DFT results

1. ZrSn2S4Se2 [Cm], +1.5% biaxial strain in the (010) plane: DFT (LDA) calculated band gap 0.3 eV
2. AgPN2 [I-42d]: BLYP lowest q = 0 optical phonon frequency ν_opt (minus sign if imaginary) 90.08 1/cm, one-third of the trace of the high-frequency dielectric tensor 5.863, long-wavelength index of refraction (isotropic average) 2.421, linear birefringence (e-ray index minus o-ray index) -0.059
3. orthorhombic iron monoaluminide [Imma, no. 74], at 6 GPa: TPSS (remark: doubtful: the cells may differ in a second way, such as a distortion that only some of them made, so their differences needn't come from the stated change) DOS within ~0.2 eV of EF 0.949 states/eV per atom, average electron speed at the Fermi level 2.366 10⁵ m/s, spin polarization near the Fermi level -21.38 %, largest on-site spin moment 1.646 μ_B; vs measured: FeAl (Pm-3m) at ambient pressure: ordered moment = 0 μB (for Fe)
4. tetragonal Mg₂ZnO₃ [I4/mmm, no. 139], at 16 GPa: PET-MAD-S 1.6 (machine-learned potential) mean κ_lat (T = 300 K) 37.66 W/(m K), phonon thermal conductivity κph in the plane normal to c at room temperature 41.44 W/(m K), Tr(κL)/3 at room temperature with zero isotopic mass variance 40.26 W/(m K)